trigonal InAlPAs (space group P3m1) | GGA-PBEsol (remark: doubtful) | direction-averaged optical dielectric constant 10.20
SrTiO3 (space group Amm2) | GGA-PBE | direction-averaged optical dielectric constant 6.099 | direction-averaged n(0) 2.470; vs lab value: SrTiO3 (Pm-3m): refractive index 2.49 (average index, visible); SrTiO3 (perovskite, Pm-3m): electronic permittivity 5.2
LiI (space group Fm-3m) | GGA-PBEsol | direction-averaged optical dielectric constant 4.349 | direction-averaged n(0) 2.086 | extraordinary minus ordinary refractive index 0.000; vs lab value: electronic permittivity 3.8 (tabulated), refractive index 1.955 (at 589.3 nm)
cubic titanium(IV) oxide (space group Fd-3m) | r2SCAN+D3(BJ)-ATM | direction-averaged optical dielectric constant 2.983 | direction-averaged n(0) 1.727 | extraordinary minus ordinary refractive index 0.000; vs lab value: TiO2 (phase not stated): refractive index 2.5 (white pigment); TiO2 (rutile, P42/mnm): electronic permittivity 7.33 (low temperature), size of the birefringence 0.287 (visible)